{"formula": "Mn3Fe7", "sg": "P3m1", "xc": "vdW-DF2", "remark": "doubtful: the cells may be in different spin or electronic states, so their differences needn't come from the stated change", "average volume per atom [A^3/atom]": 11.0}
{"formula": "ZnSc2GeO6", "sg": "P-3m1", "xc": "r2SCAN+D3(BJ)", "average volume per atom [A^3/atom]": 11.8}
{"formula": "CI5NS2", "sg": "P-1", "xc": "rev-vdW-DF2", "average volume per atom [A^3/atom]": 36.2}
{"formula": "AgCaAs", "sg": "P63mc", "xc": "LDA", "average volume per atom [A^3/atom]": 20.4, "lab value": "AgCaAs (P-62m): volume = 21.32 Å³/atom (diffraction)"}
{"formula": "InNiPtMg", "sg": "F-43m", "case": "uniaxial [111] strain of -1%", "xc": "vdW-DF3-opt2", "average volume per atom [A^3/atom]": 15.6}
{"formula": "Sn2HgMgSb4", "sg": "I-4", "xc": "SG4", "average volume per atom [A^3/atom]": 34.2}
{"formula": "Nb3W3Mo2", "sg": "Cmm2", "xc": "PBEsol", "average volume per atom [A^3/atom]": 16.2}
{"formula": "Ga4Cd3NiCa2", "sg": "P-4m2", "xc": "MACE-MPA-0 (machine-learned potential)", "average volume per atom [A^3/atom]": 22.0}
{"formula": "AgCN", "sg": "P6mm", "xc": "PET-MAD-S 1.6+D3(BJ) (machine-learned potential)", "remark": "doubtful: it relaxed to a cell whose proportions differ from the given one's by over 8%", "average volume per atom [A^3/atom]": 17.0}
{"formula": "Pd5TiSi", "sg": "P4/mmm", "xc": "HSE06", "average volume per atom [A^3/atom]": 14.8}
{"formula": "Ru3TiBa4O12", "sg": "R-3m", "case": "under 2.5 GPa", "xc": "r2SCAN", "average volume per atom [A^3/atom]": 13.3}
{"formula": "SnCl2F", "sg": "I4/mmm", "case": "under 2 GPa", "xc": "PBEsol", "average volume per atom [A^3/atom]": 27.7}